Simulation summary

According to HSE06 hybrid DFT, HgZnSeS (space group Cc) (-1.2% [010] uniaxial strain) has a calculated band gap of 1.26 eV.
At the HSE06 hybrid DFT level, GeNbSi₂C₃Sn (space group Cm) (same cell size and shape as GePbSi₂C₃Sn) shows a calculated band gap of 0.00 eV.
At the DFT-LDA level, zinc-blende AlP (space group F4̄3m) shows a calculated band gap of 1.42 eV. In experiments on it, the band gap is 2.5 eV (4 K, excitonic edge of the indirect gap).
At the DFT (PBEsol) level, MgZrIrAl (space group F4̄3m) shows a calculated band gap of 0.99 eV.